When Li3Bi (Fm-3m) is measured, the band gap is 0.7 eV (thermal gap).
Q: What does PBE0 give for cubic Li3Bi?
A: The calculated bandgap energy is 1.23 eV.

Q: What does HSE06@PBE give for Al4TeSe2S in P3m1?
A: The calculated bandgap energy is 1.30 eV.

Q: What does DFT-LDA give for L21 ZrCo2Sn?
A: The calculated bandgap energy is 0.00 eV.

Task: estimate the DFT (PBE) result for a 2D form of TiSe2 (using the HfSe2 cell parameters) (remark: doubtful: the gap is so narrow that the bands may be crossed or inverted).
Answer: calculated bandgap energy 0.07 eV

Q: What does DFT (PBEsol) give for Hf2ZrBC2 in P3m1 (uniaxial [0001] strain of +2%, laterally clamped)?
A: The calculated bandgap energy is 0.00 eV.

Q: What does HSE06@PBE give for CdZn5S3Se3 in Cm?
A: The calculated bandgap energy is 2.51 eV.

Task: estimate the DFT (PBEsol) result for Ti2CoPtSi2 in P2_1/m (uniaxial [100] strain of +3.6%, laterally clamped).
Answer: calculated bandgap energy 0.00 eV

Task: estimate the DFT (PBE) result for AgCuS2 in P21/c (+0.75% biaxial strain in the (001) plane).
Answer: calculated bandgap energy 0.00 eV

Task: estimate the DFT (PBEsol) result for Al3AsSb2 in Cm.
Answer: calculated bandgap energy 0.73 eV

Q: What does DFT-LDA give for In2PI in P3m1 (+0.8% biaxial strain in the (0001) plane)?
A: The calculated bandgap energy is 0.00 eV.

Q: What does PW91 give for PbGaSnH in P3m1?
A: The calculated bandgap energy is 0.00 eV.

When unstrained LaAuAl3 (I4mm) is measured, the band gap is 0 eV (a metal, no gap).
Q: What does r2SCAN meta-GGA give for LaAuAl3 in I4mm (on the lattice of LaCuAl3)?
A: The calculated bandgap energy is 0.00 eV.

Q: What does DFT (PBE) give for Mn3S4 in Fd-3m (ε_biax = +3.6% in the (111) plane, all other strains zero)?
A: The calculated bandgap energy is 0.00 eV.

Q: What does r2SCAN meta-GGA give for TiTaNbCo9 in P4mm?
A: The calculated bandgap energy is 0.00 eV.

Q: What does r2SCAN meta-GGA give for Mo4BCP2 in P-3m1?
A: The calculated bandgap energy is 0.00 eV.

Task: estimate the DFT (PBE) result for HfTaAlC in P-3m1 (-2.4% uniaxial strain along [0001]).
Answer: calculated bandgap energy 0.00 eV